DFT results

| Compound | Space group | expt. | Method | Remark | Volume [Å³ per atom] |
|---|---|---|---|---|---|
| Sn2PbCdTe4 | Cmmm | - | r2SCAN | - | 31.8 |
| Rh8Ir | No. 139 | - | PET-OMAD-S (machine-learned potential) | - | 13.5 |
| Ti3W5O16 | P1 | - | SevenNet-0 (machine-learned potential) | doubtful: it relaxed to a cell whose proportions differ from the given one's by over 8% | 11.0 |
| MgCd3Cu6Si2 | P3m1 | - | MACE-MPA-0 (machine-learned potential) | - | 14.9 |
| ZrTe5 | No. 63 | - | r²SCAN+rVV10 | - | 34.1 |
| TiHfGe | No. 69 | - | PBEsol | - | 17.2 |
| RhSbO4 | P21/c | - | PBEsol | - | 11.1 |
| CoBa2N2 | No. 12 | - | PBEsol | - | 19.4 |
| Al2Pd8Hf | No. 71 | - | r2SCAN | - | 15.4 |
| Al2InBAs4 | No. 160 | - | r2SCAN | - | 22.0 |
| TlLi2I2Cl | No. 121 | - | PBEsol | - | 29.6 |
| ordered Na0.25Li0.75CaTlSn | No. 215 | - | HSE06 | - | 26.3 |
| SbSe2 | No. 2 | - | PET-MAD-S 1.6+D3(BJ) (machine-learned potential) | - | 28.0 |
| RuMg3 | No. 139 | - | r2SCAN | - | 17.2 |
| Cu4Si | No. 87 | - | r²SCAN+SOC | - | 11.6 |
| SnZrSe4 | No. 44 | - | r²SCAN+rVV10 | - | 26.5 |
| InBr3 | C2/m | volume = 30.33 Å³/atom (diffraction) | r²SCAN+D3(BJ) | - | 31.3 |
| TiTbSi | No. 129 | volume = 20.44 Å³/atom (diffraction) | MACE-MPA-0 (machine-learned potential) | - | 20.2 |
| Sn2AuAgSb2 | No. 115 | - | AM05 | - | 25.4 |
| CaSrNF | No. 160 | - | r²SCAN+SOC | - | 17.0 |
| Ga13CN | R3m | - | optB88-vdW | - | 20.3 |
| Ni5PdTe4Se4 | No. 44 | - | MACE-MPA-0 (machine-learned potential) | - | 20.4 |
| ordered Ba0.5Sr0.5 | No. 227 | - | PBEsol | - | 54.6 |
| Co2Cr2V3Ta | No. 107 | - | PBEsol | - | 12.3 |
| CaBaSb | No. 129 | - | r²SCAN+SOC | - | 37.2 |
| Pd6MnCoPt2Ni14 | Fmm2 | - | PET-OMat-S (machine-learned potential) | - | 12.5 |
| CoScBN | No. 129 | - | PBEsol | - | 9.8 |
| ordered ZnS0.2Se0.6Te0.2 | No. 160 | - | Stillinger-Weber (force field) | - | 23.5 |
| orthorhombic CsO4I | No. 62 | volume = 21.20 Å³/atom (diffraction) | r2SCAN | - | 21.2 |
| Pt3Fe2Mo | No. 123 | - | r2SCAN | - | 14.3 |
| Pt3Yb | No. 221 | volume = 16.55 Å³/atom (diffraction) | OFR2 | - | 16.0 |
| AuIr2Y3Mg3 | No. 189 | - | r2SCAN | - | 21.0 |